First-principles data

In2STe2 (Imm2) by MGGAC -> calculated Eg 2.20 eV
chalcopyrite AgInS2 (I-42d), -4.5% biaxial strain in the (001) plane by AM05 -> calculated Eg 0.40 eV; vs measured: unstrained AgInS2 (chalcopyrite, I-42d): band gap = 1.87 eV (300 K)
MgCuAl (Imma), at 15 GPa by r²SCAN -> calculated Eg 0.00 eV
FeAl (Imma), +2% biaxial strain in the (001) plane by HSE (remark: doubtful: it relaxed to a cell whose proportions differ from the given one's by over 8%) -> calculated Eg 0.00 eV; vs measured: unstrained FeAl (Pm-3m): band gap = 0 eV (metallic, no gap)
NbTi5C6 (P-3m1), +3% uniaxial strain along [0001], other dimensions held by HISS -> calculated Eg 0.00 eV
NbTa5 (Cmmm) by LDA -> calculated Eg 0.00 eV
LaNbO4 (Cmc21) by r2SCAN+D3(BJ)-ATM -> calculated Eg 3.43 eV; vs measured: LaNbO4 (monoclinic fergusonite, C2/c): band gap = 4.35 eV (powder, UV-vis diffuse reflectance)
ordered In0.5Al0.5As0.25Sb0.75 (P-4m2) by r2SCAN+SOC -> calculated Eg 0.53 eV
WZ AlAs, -3.6% uniaxial strain along [0001] by DD-PBE0 -> calculated Eg 1.87 eV; vs measured: unstrained AlAs (F-43m): band gap = 2.16 eV (approximate)
MgO2 (Cmcm) by HSE -> calculated Eg 3.95 eV; vs measured: MgO2 (Pa-3): optical gap = 4.41 eV (nanostructure, UV-Vis absorption)
Ag3PS4 (Pmn21), +0.5% biaxial strain in the (100) plane by GW (G0W0@r2SCAN) -> calculated Eg 2.11 eV; vs measured: unstrained Ag3PS4 (Pmn21): optical gap = 2.43 eV (at room temperature, by diffuse reflectance)
Na (Im-3m), -2.25% biaxial strain in the (111) plane by HISS -> calculated Eg 0.00 eV; vs measured: unstrained Na (bcc, Im-3m): band gap = 0 eV (a metal, no gap)
InTaO4 (Cmmm), +1% uniaxial strain along [100] by HSE -> calculated Eg 4.02 eV
BaMg3La2 (P4/mmm), -4.5% uniaxial strain along [110], other dimensions held by r2SCAN+D3(BJ)-ATM+SOC -> calculated Eg 0.00 eV
CdSbP (I212121) by HSE -> calculated Eg 0.49 eV
Sc3VO4Br4 (Fmm2) by HISS -> calculated Eg 4.06 eV
Ge3Si6C (Cm), +3% uniaxial strain along [001], other dimensions held by r²SCAN -> calculated Eg 0.18 eV
LiNa2AgI4 (I-42m) by DD-RSH-CAM -> calculated Eg 5.65 eV
V2H (I41/amd) by SG4 -> calculated Eg 0.00 eV; vs measured: VH0.5 (alloy): band gap = 0 eV (a metal, no gap)
LiNO3 (R-3c) by DD-RSH-CAM -> calculated Eg 8.88 eV
BaSr2Tl3S3Cl3 (Cm), +2% biaxial strain in the (001) plane by M06-2X -> calculated Eg 5.25 eV
Sr2TiNbO6 (I4/m), +2% uniaxial strain along [110] by HSE -> calculated Eg 0.00 eV
Rh2CuInB (P4/mmm) by LDA -> calculated Eg 0.00 eV
LaAuO3 (R-3c), on the lattice of LaCuO3 by HSE -> calculated Eg 0.00 eV